DFT results

1. BaZrPb2O7 (Imma, No. 74): SevenNet-l3i5+D3(BJ) (machine-learned potential) softest optical mode frequency at q = 0 (negative if unstable) -175.7 1/cm
2. tin dioxide (P3_221, No. 154): PBE formation energy per atom -1.33 eV atom⁻¹ [lab value: SnO2 (rutile, P42/mnm): formation enthalpy = -138.8 kcal/mol]
3. IrCoSi (Pm, No. 6): PBEsol average distance from the Ir site to its 13 nearest neighbors 2.640 Å
4. ordered Ge0.75Si0.25O2 (C2/m, No. 12), uniaxial strain ε = +1% along [001]: r2SCAN electron effective mass 0.31 m₀
5. ordered In0.5Al0.5N (R-3m, No. 166), (0001) in-plane biaxial strain of +0.5%: optB88-vdW average volume per atom 11.1 Å³/atom
6. willemite-II silicon nitride, ε = +2.4% along [111], all other strain components zero: PBE (remark: doubtful) electron effective mass 0.76 m₀ [lab value: Si3N4 (amorphous): electron mass = 0.5 m_e (film, approximate value)]
7. niobium nitride (P6_3mc, No. 186): PET-OMat-S (machine-learned potential) average volume per atom 13.4 Å³/atom [lab value: NbN (Fm-3m): volume = 10.52 Å³/atom (diffraction)]
8. ordered Ta0.25Nb0.75N (Pmm2, No. 25): MACE-MPA-0 (machine-learned potential) average volume per atom 10.9 Å³/atom